DFT results

1. rock-salt NbC (Fm-3m), at 2.5 GPa: DFT (PBEsol) lattice constant a 4.437 Å, density ρ 7.979 g/cm^3, ⟨dNN⟩ 2.218 Å, shortest C–X distance (X in the first shell) 2.218 Å, longest C–neighbour distance in the first coordination sphere 2.218 Å, relative change in volume ΔV/V0 -0.764 %; vs observed: NbC (cubic, Fm-3m) at ambient pressure: density = 7.82 g/cm³ (theoretical (fully dense)); NbC (γ, fcc (rock-salt), Fm-3m) at ambient pressure: a = 4.461 Å
2. rutile MgF2 (P42/mnm), at 6 GPa: DFT (PBEsol) lattice constant a 4.546 Å, c 3.017 Å, density ρ 3.319 g/cm^3, ⟨dNN⟩ 1.945 Å, shortest Mg–X distance (X in the first shell) 1.945 Å, longest Mg–neighbour distance in the first coordination sphere 1.972 Å; vs observed: MgF2 (sellaite, P42/mnm) at ambient pressure: density = 3.15 g/cm³ (given as specific gravity); MgF2 (sellaite, rutile type, P42/mnm) at ambient pressure: a = 4.621, c = 3.05 Å (291 K, X-ray diffraction)
3. GaBPSb (#156): DFT (PBEsol) lattice constant a 3.737 Å, c 6.262 Å, density ρ 5.115 g/cm^3, ⟨dNN⟩ 2.146 Å, shortest B–X distance (X in the first shell) 1.981 Å, longest B–neighbour distance in the first coordination sphere 1.981 Å
4. ScNi (#221): DFT (PBEsol) lattice constant a 3.124 Å, density ρ 5.644 g/cm^3, ⟨dNN⟩ 2.706 Å, shortest Ni–X distance (X in the first shell) 2.706 Å, longest Ni–neighbour distance in the first coordination sphere 2.706 Å; vs observed: a = 3.171 Å (CsCl type)
5. Mo (Im-3m), at 7.5 GPa: DFT (PBEsol) lattice constant a 3.103 Å, density ρ 10.66 g/cm^3, ⟨dNN⟩ 2.687 Å, shortest Mo–X distance (X in the first shell) 2.687 Å, longest Mo–neighbour distance in the first coordination sphere 2.687 Å, relative change in volume ΔV/V0 -2.493 %; vs observed: Mo (Im-3m) at ambient pressure: density = 10.22 g/cm³ (at STP); Mo (bcc, Im-3m) at ambient pressure: a = 3.14 Å (298 K)
6. AuAg2In (#156): DFT (r2SCAN) lattice constant a 3.064 Å, c 9.258 Å, density ρ 11.64 g/cm^3, ⟨dNN⟩ 2.886 Å
7. Al2NP (R3m): PBE+D3(BJ) lattice constant a 3.444 Å, c 17.37 Å, density ρ 2.763 g/cm^3, ⟨dNN⟩ 2.025 Å, shortest P–X distance (X in the first shell) 2.245 Å, longest P–neighbour distance in the first coordination sphere 2.333 Å
8. alpha-molybdenum diboride (#191), under an applied pressure of 10 GPa: DFT (PBEsol) lattice constant a 2.995 Å, c 3.240 Å, density ρ 7.757 g/cm^3, ⟨dNN⟩ 1.943 Å, shortest Mo–X distance (X in the first shell) 2.369 Å, longest Mo–neighbour distance in the first coordination sphere 2.369 Å; vs observed: MoB2 (C32, P6/mmm) at ambient pressure: a = 3.04, c = 3.06 Å (68 at% B); MoB2 (hexagonal, P6/mmm) at ambient pressure: density = 7.8 g/cm³
9. tetragonal PbTiO3 (P4mm), -2% biaxial strain in the (001) plane: DFT (PBEsol) lattice constant a 3.785 Å, density ρ 7.717 g/cm^3, ⟨dNN⟩ 1.976 Å, longest Pb–neighbour distance in the first coordination sphere 2.773 Å, lattice strain perpendicular to the (001) planes 6.956 %; vs observed: unstrained PbTiO3 (P4mm): density = 7.9 g/cm³ (single crystal); unstrained PbTiO3 (macedonite, P4mm): a = 3.898, c = 4.151 Å
10. KLiTe (#129): DFT (PBEsol) lattice constant a 4.767 Å, c 7.630 Å, density ρ 3.325 g/cm^3, ⟨dNN⟩ 3.051 Å; vs observed: a = 4.839, c = 7.717 Å (diffraction)
11. layered alpha-lithium aluminium oxide, -3% [0001] uniaxial strain: DFT (PBEsol) lattice constant a 2.812 Å, c 13.77 Å, density ρ 3.482 g/cm^3, ⟨dNN⟩ 1.952 Å, shortest Li–X distance (X in the first shell) 2.069 Å, longest Li–neighbour distance in the first coordination sphere 2.069 Å; vs observed: unstrained LiAlO2 (α, NaHF2 type, R-3m): a = 2.801, c = 14.214 Å; unstrained LiAlO2 (α, R-3m): density = 3.41 g/cm³
12. NiAs-type PtSn, -1.2% biaxial strain parallel to (0001): DFT (PBEsol) lattice constant a 4.075 Å, c 5.483 Å, density ρ 13.22 g/cm^3, ⟨dNN⟩ 2.723 Å, shortest Pt–X distance (X in the first shell) 2.723 Å, longest Pt–neighbour distance in the first coordination sphere 2.742 Å; vs observed: unstrained PtSn (NiAs type, P63/mmc): a = 4.1, c = 5.43 Å (composition may deviate from nominal); unstrained PtSn (niggliite, nickeline group, P63/mmc): density = 13.18 g/cm³
13. MoCu (#123): DFT (PBEsol) lattice constant a 2.555 Å, c 4.085 Å, density ρ 9.935 g/cm^3, ⟨dNN⟩ 2.555 Å
14. AlB2-type hafnium diboride: DFT (PBEsol) lattice constant a 3.127 Å, c 3.448 Å, density ρ 11.38 g/cm^3, ⟨dNN⟩ 2.036 Å; vs observed: a = 3.133, c = 3.463 Å (polycrystal, 91.4% dense, X-ray diffraction), density = 11.21 g/cm³
15. GeSi3 (#156), -1% [0001] uniaxial strain: DFT (r2SCAN) lattice constant a 3.871 Å, c 6.328 Å, density ρ 3.173 g/cm^3, ⟨dNN⟩ 2.361 Å, shortest Ge–X distance (X in the first shell) 2.379 Å, longest Ge–neighbour distance in the first coordination sphere 2.399 Å
16. ceria (CeO2) (Fm-3m): DFT (PBEsol) lattice constant a 5.398 Å, density ρ 7.269 g/cm^3, ⟨dNN⟩ 2.337 Å, shortest O–X distance (X in the first shell) 2.337 Å, longest O–neighbour distance in the first coordination sphere 2.337 Å; vs observed: a = 5.41 Å (fluorite, X-ray diffraction), density = 7.28 g/cm³
17. B2 ruthenium monosilicide: DFT (PBEsol) lattice constant a 2.911 Å, density ρ 8.694 g/cm^3, ⟨dNN⟩ 2.521 Å, average distance from Si to its 8 nearest neighbors 2.521 Å; vs observed: a = 2.9 Å (α, CsCl type), density = 8.5 g/cm³ (β, B2)
18. B3 beryllium selenide: DFT (PBEsol) lattice constant a 5.135 Å, density ρ 4.317 g/cm^3, ⟨dNN⟩ 2.223 Å, shortest Be–X distance (X in the first shell) 2.223 Å, longest Be–neighbour distance in the first coordination sphere 2.223 Å; vs observed: a = 5.139 Å (sphalerite, 298 K), density = 4.315 g/cm³ (sphalerite)
19. L11 PtCu (R-3m): DFT (PBEsol) lattice constant a 2.705 Å, c 12.70 Å, density ρ 16.02 g/cm^3, ⟨dNN⟩ 2.630 Å, shortest Pt–X distance (X in the first shell) 2.630 Å, longest Pt–neighbour distance in the first coordination sphere 2.705 Å; vs observed: a = 2.7, c = 12.9 Å (L1_1 (rhombohedral, ordered)); PtCu (hongshiite, R-3m): density = 15.75 g/cm³
20. 3R-copper(I) gallium oxide: DFT (PBEsol) lattice constant a 2.974 Å, c 17.14 Å, density ρ 6.271 g/cm^3, ⟨dNN⟩ 1.882 Å, shortest O–X distance (X in the first shell) 1.845 Å, longest O–neighbour distance in the first coordination sphere 1.993 Å; vs observed: a = 3.028, c = 17.112 Å (diffraction), density = 6.034 g/cm³ (X-ray)
21. rock-salt MgS (Fm-3m), at 10 GPa: DFT (PBEsol) lattice constant a 5.004 Å, density ρ 2.987 g/cm^3, ⟨dNN⟩ 2.502 Å, shortest Mg–X distance (X in the first shell) 2.502 Å, longest Mg–neighbour distance in the first coordination sphere 2.502 Å, relative change in volume ΔV/V0 -9.753 %; vs observed: MgS (NaCl, Fm-3m) at ambient pressure: a = 5.19 Å (298 K); MgS (cubic, Fm-3m) at ambient pressure: density = 2.68 g/cm³ (theoretical density)
22. CaZn2P2 (#164), under an applied pressure of 5 GPa: DFT (PBEsol) lattice constant a 3.917 Å, c 6.573 Å, density ρ 4.425 g/cm^3, ⟨dNN⟩ 2.463 Å, shortest Ca–X distance (X in the first shell) 2.829 Å, longest Ca–neighbour distance in the first coordination sphere 2.829 Å; vs observed: CaZn2P2 (CaAl2Si2 type, P-3m1) at ambient pressure: a = 4.038, c = 6.836 Å (X-ray diffraction)
23. rock-salt CaO (Fm-3m): DFT (PBEsol) lattice constant a 4.776 Å, density ρ 3.419 g/cm^3, ⟨dNN⟩ 2.388 Å; vs observed: a = 4.812 Å (NaCl type), density = 3.3 g/cm³ (lime, cubic)
24. TiN (titanium(III) nitride): DFT (PBEsol) lattice constant a 4.206 Å, density ρ 5.522 g/cm^3, ⟨dNN⟩ 2.103 Å, average distance from Ti to its 6 nearest neighbors 2.103 Å; vs observed: a = 4.244 Å, density = 5.44 g/cm³ (cubic, theoretical (X-ray) density)